DFT results

| Compound | Space group | Case | Method | Remark | Result | measured |
|---|---|---|---|---|---|---|
| petedunnite (CaZnSi2O6) | C2/c | - | an optimally tuned hybrid (PBE-based) | - | optimally tuned αSR 34.1 %; spread Ω of the Wannier function used in the optimal tuning 0.88 Å² | - |
| K3CuW2O8 | P-1 | - | HSE | - | calculated Eg 4.00 eV | - |
| Ca3Al8B12 | P4/mmm | - | GGA-PBEsol | - | enthalpy of formation -0.25 eV atom⁻¹ | - |
| La3AlCl3 | Pm-3m | - | PBEsol with the coupling to phonons | - | Sommerfeld coefficient 4.43 mJ/(mol K²) | - |
| indium monotelluride | R-3m | - | r²SCAN | - | enthalpy of formation -0.48 eV atom⁻¹ | InTe (I4/mcm): formation enthalpy -71.2 kJ/mol, or -0.369 eV/atom (298.15 K, direct synthesis in a calorimetric bomb) |
| Ba2Bi3 | Immm | - | r2SCAN+rVV10 | - | magnetic moment per atom 0.00 μB per atom | - |
| CsAcGeTe4 | P21 | - | r²SCAN | - | average volume per atom 42.1 Å3/atom | - |
| LuReSi | Pnma | - | r²SCAN | - | width of the hyperbolic energy window 0.00 eV; chroma C* 3; lightness index L* 76; colour coordinate a* -2; CIELAB b* 2; lowest plasma energy ħω_p over all polarisations 2.26 eV | - |
| GaAl3O6 | R3 | - | HSE | - | enthalpy of formation -2.84 eV atom⁻¹ | - |
| PdICl | P21/c | - | r2SCAN+rVV10 | - | average volume per atom 27.1 Å3/atom | - |
| Ba5H2S2I4 | Cmcm | - | r²SCAN | - | average volume per atom 36.7 Å3/atom | - |
| TiTeS | P3m1 | - | r2SCAN+D4, from the optical spectrum | - | Drude plasma frequency 1.57 eV | - |
| sodium peroxide | P-62m | - | DD-r2SCANH | - | DD-r2SCANH minimum direct gap minus fundamental gap 0.47 eV | - |
| CuZnAl3Sb4 | P-42m | - | r²SCAN | - | density ρ 4.89 g/cm^3; formation energy with respect to competing phases 137 meV atom⁻¹; atomisation energy per atom 3.01 eV atom⁻¹; DOS(EF) 0.08 per eV per atom | - |
| Bi2GeTe4 | R-3m | - | r2SCAN+rVV10 | - | density ρ 7.31 g/cm^3; formation energy with respect to competing phases 22 meV atom⁻¹; atomisation energy per atom 2.93 eV atom⁻¹ | density 7.54 g/cm³ (hexagonal) |
| Bi2Te3 | P-3m1 | - | HSE | - | calculated Eg 1.06 eV | Bi2Te3 (R-3m): band gap 0.13 eV (298 K) |
| Tl2MgSiSe4 | C2 | - | r2SCAN+rVV10 | - | average volume per atom 28.4 Å3/atom | - |
| tantalum digermanide | P6222 | - | r2SCAN+rVV10 | - | average volume per atom 15.9 Å3/atom | volume 15.79 Å³/atom (diffraction) |
| ThPaPt2 | P21/c | - | PET-MAD, harmonic, on a structure that the potential relaxed and DFT didn't | - | lowest zone-center optical phonon frequency (MLIP, imaginary shown as negative) 38 cm⁻¹; maximum phonon frequency at Γ from a machine-learned interatomic potential (no NAC) 132 cm⁻¹; lowest phonon frequency at cell-doubling wavevectors from a machine-learning potential (negative if imaginary) 24 cm⁻¹; MLIP minimum phonon frequency ω_min (negative if imaginary, otherwise 0) 0 cm⁻¹; MLIP maximum phonon frequency 133 cm⁻¹; average phonon frequency from a machine-learning interatomic potential 88 cm⁻¹ | - |
| CsTaS3 | P63mc | - | r²SCAN | - | electron effective mass for density of states calculations 1.98 m_e; minimum directional electron effective mass 1.28 m_e; effective electron mass mn* in the direction of largest mass 2.25 m_e; energy separation to the next conduction band at the CBM 1.35 eV; hole density-of-states effective mass 1.34 m_e; mh* along the lightest direction 1.35 m_e | - |
| MgZn2As2 | P-3m1 | - | HSE | without LO-TO splitting | top zone-centre optical mode 240 cm⁻¹ | - |
| orthorhombic sodium tantalate | Pnma | temperature: 300 | Boltzmann equation in r2SCAN | - | average κL (r2SCAN, 300 K) 4.41 W/(m·K); r2SCAN BTE phonon thermal conductivity κph in the direction of poorest heat conduction at 300 K 4.08 W/(m·K); highest-to-lowest directional ratio of lattice thermal conductivity κl at 300 K obtained by solving the BTE with r2SCAN force constants 1.13; mean relative spectral width of the phonon modes at 300 K from Boltzmann transport theory at the r²SCAN level 3.4 %; coherence fraction κC/(κP + κC) at 300 K from r2SCAN BTE calculations 18 % | - |
| K2SnS3 | Cmcm | - | r2SCAN+rVV10 | - | magnetic moment per atom 0.00 μB per atom | - |
| niobium diselenide | P63/mmc | - | r²SCAN | - | enthalpy of formation -0.98 eV atom⁻¹ | - |